crystal, space group, system, theory, result, measured
LaIrSb, I41md, -, r2SCAN, formation energy -0.97 eV per atom, -
FrIBrCl, R3m, -, PBEsol, mean electronic relative permittivity 3.806; long-wavelength refractive index (mean over directions) 1.951; birefringence (extraordinary less ordinary index) 0.538, -
Hf3TiCN3, Pmm2, -, PBEsol, computed band gap 0.00 eV, -
GaAl2N3, P3m1, -2% uniaxial strain along [0001], HSE06, computed band gap 4.35 eV, "GaAl2N3 (alloy, P63mc): band gap 4.87 eV (film, optical transmittance and reflectance)"
PoSe2, C2/m, -, PET-MAD-S 1.6+D3(BJ) (machine-learned potential), volume 29.3 Å³ per atom, -
Ni3Sb, Pm-3m, -, LDA, volume 12.1 Å³ per atom, Ni3Sb (Pmmn): volume 13.02 Å³/atom (diffraction)
Zr8Co3Ni, P422, -, LDA, density of states within about 0.4 eV of the Fermi level 1.193 states/eV per atom, -
MoRh3Al2, P4/mmm, -, HSE06, volume 13.4 Å³ per atom, -
AgZrSe2, P-3m1, -, HISS, density of states within about 0.2 eV of the Fermi level 0.351 states/eV per atom; mean Fermi velocity 5.981 10⁵ m/s; shear modulus (Hill average) 24.87 GPa; Young's modulus (Hill average) 67.31 GPa; elastic constant C11 125.3 GPa; elastic constant C12 52.21 GPa, -
In2Ga2Sb3As, P3m1, "+3% biaxial strain parallel to (0001), zero out-of-plane strain", PET-MAD-S 1.6 (machine-learned potential), "energy relative to the unstrained cell 17.86 meV/atom; mean in-plane stress, positive in tension 2.969 GPa", -
VTiSiC3, P3m1, at 6 GPa, HISS, computed band gap 0.00 eV, -
Ru2O3, Immm, -, HSE06, volume 10.9 Å³ per atom, -
NiPd2Zn, Fm-3m, fixed NiAu2Zn cell, HISS, density of states within about 0.2 eV of the Fermi level 0.612 states/eV per atom; spin polarisation near the Fermi level -81.21 %; largest spin moment on one atom 1.121 μB, -
LaInAlGe2, P3m1, -, HSE06, volume 24.3 Å³ per atom, -
Zn4OTe3, P-43m, +3% biaxial strain in the (001) plane, PET-OMAD-S (machine-learned potential), volume 23.6 Å³ per atom, -
Zr3C2, C2/m, -, HSE06, computed band gap 0.00 eV, -
beta-Sn, -, (100) in-plane biaxial strain of -0.8%, LDA, lowest optical phonon at the zone centre (negative if imaginary) 47.12 cm⁻¹, -
WIr4Al5, P4/mmm, -, r2SCAN, density of states within about 0.2 eV of the Fermi level 0.386 states/eV per atom, -
antiperovskite Sc3InN, -, -, PBEsol, electron-phonon coupling constant λ 0.157; electrons' mean free path at 300 K 10.86 nm, -
SnHg2Cd2S5, Imm2, -, r²SCAN-L, computed band gap 0.32 eV, -
Hf2Au3Ag, P4mm, -, PBEsol, formation energy -0.49 eV per atom, -
Ti2SnN, R-3m, -, HSE06, volume 14.5 Å³ per atom, -
Ni5Al3, Cmmm, (010) in-plane biaxial strain of +3%, r2SCAN, longest distance from Ni to its first shell of neighbours 2.981 Å; strain normal to the (010) plane -3.419 %, -
Ba2Ga4SeS3Te4, Pm, -, PBEsol+D3(BJ), hole mass (harmonic mean over directions) 0.648 m_e, -